## SrGaTaO₅ in C2/c
DFT-PBEsol results
polycrystalline transverse sound velocity: 2.781 km s⁻¹
θD from the mean sound velocity: 387.6 K

## ordered ZnS₀.₅Se₀.₅ in Cm, +1% uniaxial deformation along [100], cell otherwise fixed
DFT (LDA) results
mh* (harmonic average over directions): 0.346 m_0

## Hf₂Cu₂SnSiAs₂ in P4̄m2
DFT-HSE06 results
calculated E_gap: 0.00 eV

## C8H7NO2 in P21, at 1 GPa
CAM-B3LYP results
calculated direct band gap: 6.435 eV

## BeCuSn2As4 in I-4
PET-MAD-S 1.6 (machine-learned potential) results
atomic volume: 23.0 Å3/atom

## Ti₂N₂Se in P3̄m1, cell parameters taken from Ti₂N₂S
MACE-MPA-0 (machine-learned potential) results
B0: 186 GPa

## CdBiAsO₅ in P1̄, -3% equibiaxial strain in (001)
DFT-r2SCAN results
longest O–X distance (X = first-shell neighbor): 2.440 Å
εzz (z normal to the (001) plane): 1.937 %

## PbZnTe₂ in I4̄2d
evGW0@r2SCAN results
calculated E_gap: 1.30 eV

## As₂SO₂ in C2, +4.5% equibiaxial strain in (001)
GLLB-SC results
mh* (harmonic average over directions): 1.339 m_0

## In₃Ga₅Se₅S₃ in P3m1, under biaxial strain of +1.5% in the (0001) plane, other dimensions fixed
PET-OMat-S+D3(BJ) (machine-learned potential) results
energy relative to the unstrained structure: 3.752 meV per atom
average in-plane normal stress (+ tensile, − compressive): 1.548 GPa

## MgSc5Mn3Ni3 in Imm2
PBEsol+DMFT results
largest local d moment surviving at long times in the paramagnet: 2.727 μ_B
highest instantaneous on-site magnetic moment of the d electrons: 3.021 μ_B

## Sc₂PtCoGa₄ in Amm2
DFT-r2SCAN results
E_f: -0.73 eV atom⁻¹

## SnGe₅ in P2₁/m, under biaxial strain of +1.5% in the (001) plane, other dimensions fixed
DFT-r2SCAN results
calculated E_gap: 0.00 eV

## LaPtSbO6 in P-31c
DFT-PBEsol results
remark: doubtful
mh* (harmonic average over directions): 2.703 m_0

## MnIr₂Al₄ in R3̄m
SevenNet-0 (machine-learned potential) results
B0: 168 GPa

## NaAlTe₂ in I4̄2d
DFT (LDA) results
elastic constant C44: 11.07 GPa

## YCuSi in P6₃/mmc
DFT-HSE06 results
atomic volume: 18.7 Å3/atom
measured: volume 18.49 Å³/atom (diffraction)

## MgCd5S3Te3 in P3m1, on the lattice of MgHg5S3Te3
PET-OMAD-S (machine-learned potential) results
B0: 43 GPa

## Al₄Nb₃C₆ in R3̄m
DFT-r2SCAN results
electronic density of states near the Fermi level (within about 0.4 eV): 0.237 states/eV per atom

## nickel dioxide (NiO₂) in I4₁/amd
DFT (LDA) results
electronic density of states near the Fermi level (within about 0.2 eV): 0.558 states/eV per atom
energy per atom referenced to the P3̄m1 structure: 180.0 meV per atom

## Sr₂Zn₄Ga₃Sn in P4̄m2, -2.4% equibiaxial strain in (110)
DFT-PBEsol results
electronic density of states near the Fermi level (within about 0.2 eV): 0.348 states/eV per atom
energy relative to the unstrained structure: 8.053 meV per atom
average in-plane normal stress (+ tensile, − compressive): -2.734 GPa

## HfZrV2N4 in R3m
PET-OMat-S (machine-learned potential) results
E_f: -1.38 eV atom⁻¹

## Mg₄CuPdGe₂ in P6̄m2
DFT-HSE06 results
electronic density of states near the Fermi level (within about 0.2 eV): 0.261 states/eV per atom

## Sr₄CaZn in P4/mmm, -2.4% equibiaxial strain in (001)
AM05 results
electronic density of states near the Fermi level (within about 0.2 eV): 0.867 states/eV per atom

## Ta₂Mn₃Ge in R3̄m, magnetic moments in a 120° arrangement
DFT-PBEsol results
total magnetic moment per atom: 0.00 μB per atom

## Co₂NiGeSi₂ in P4/mmm
MS0 results
total magnetic moment per atom: 0.25 μB per atom

## CsLaCdTe3 in Cmcm, -0.75% uniaxial strain along [100]
DFT-r2SCAN results
calculated E_gap: 2.13 eV

## C₃H₁₂GaN in R3m, at 8 gigapascals
BEEF-vdW results
atomic volume: 7.2 Å3/atom
measured: C3H12GaN (R3m) at ambient pressure: volume 9.78 Å³/atom (150 K, diffraction)

## YZrNO₂ in I2₁2₁2₁, at 4 gigapascals
DFT-PBEsol results
conduction-band effective mass: 0.54 m_0

## Co₇Rh in Imm2
MACE-MPA-0 (machine-learned potential) results
atomic volume: 11.4 Å3/atom

## CrRh6Pt in P4/mmm
DFT-r2SCAN results
polycrystalline transverse sound velocity: 3.354 km s⁻¹
θD from the mean sound velocity: 462.1 K

## UReB₃ in P6₃/mmc, +1.2% equibiaxial strain in (0001)
DFT-HSE06 results
atomic volume: 11.3 Å3/atom
measured: unstrained UReB3 (P63/mmc): volume 11.40 Å³/atom (diffraction)